Computed values

vdW-DF-cx gives TiAl2Si2 (space group P-3m1, no. 164) a calculated band gap of 0.00 eV.

SevenNet-l3i5 (machine-learned potential) gives Pb3ZnSn2S6 (space group C2/m) a bulk modulus of 20 GPa.

r2SCAN+D3(BJ)-ATM gives ZnCdSSe (space group Cm, no. 8) (under 1.5 GPa pressure) (remark: without LO-TO splitting) a highest zone-center phonon of 313 cm⁻¹.

GGA-PBEsol predicts that Mo2RuNi (space group I4/mmm, no. 139) has a phonon-limited resistivity at 300 K of 9.4 μΩ cm.

HSE06+BSE predicts that θ-Al2O3 (space group C2/m, no. 12) has a binding energy of the lowest direct exciton of 0.535 eV, an energy of the lowest bright exciton of 6.320 eV and a refractive index at 589 nm with excitons of 1.766. In the lab, Al2O3 (R-3c) shows an exciton binding of 0.13 eV (from a model of the critical points, by vacuum ultraviolet spectroscopy). In the lab, Al2O3 (sapphire, R-3c) shows a refractive index of 1.762 (mean index).

GGA-PBEsol gives CaLaPdAg (space group Amm2, no. 38) a phonon-limited resistivity at 300 K of 27.2 μΩ cm.

SevenNet-0 (machine-learned potential) gives Ba3Hf2TiO9 (space group P-3m1, no. 164) a lowest optical phonon at the zone centre (negative if imaginary) of 79.63 cm⁻¹.

r²SCAN gives Ga2Te5 (space group I4/m, no. 87) a calculated band gap of 1.28 eV. When Ga2Te5 (I4/m) is measured, the smallest direct gap is 1.36 eV (film, optical absorption corrected for scattering).

PET-OMat-S (machine-learned potential) predicts that Hf2ZnN (space group P63/mmc, no. 194) (under 3 GPa pressure) (remark: without LO-TO splitting) has a highest zone-center phonon of 545 cm⁻¹.

GW (G0W0@r2SCAN) gives scheelite-type ScVO4 (space group I41/a, no. 88) (biaxially strained by +0.75% in the (001) plane) a calculated band gap of 4.06 eV. Measurements on unstrained ScVO4 (I41/amd) find an optical gap of 3.49 eV (77 K, lowest band of the luminescence excitation spectrum).

SCAN+rVV10 predicts that LiNiBr4 (space group I-4, no. 82) (remark: not the ground state; doubtful: it relaxed to a cell whose proportions differ from the given one's by over 8%) has a formation energy of -0.96 eV per atom.

LDA predicts that CaTa2O6 (space group P4/mmm, no. 123) has a shear modulus (Hill average) of 97.25 GPa, a Young's modulus (Hill average) of 254.8 GPa, an elastic constant C11 of 469.4 GPa, an elastic constant C12 of 59.84 GPa and an elastic constant C13 of 113.6 GPa.

r2SCAN+D3(BJ) predicts that Sc6P3TeSe2 (space group C2/m, no. 12) has a density of states within about 0.4 eV of the Fermi level of 0.393 states/eV per atom.

HSE predicts that AuPbSb (space group F-43m, no. 216) has a formation energy of -0.04 eV per atom.

r²SCAN gives SrTiO3 (space group R-3, no. 148) (biaxially strained by +3% in the (10-10) plane) a static dielectric constant of 18.7. Experimentally, unstrained SrTiO3 (cubic, Pm-3m) has a static permittivity of 310.

r²SCAN predicts that CsInBr2 (space group R-3m, no. 166) (biaxially strained by +1.5% in the (0001) plane) (remark: without LO-TO splitting) has a highest zone-center phonon of 84 cm⁻¹.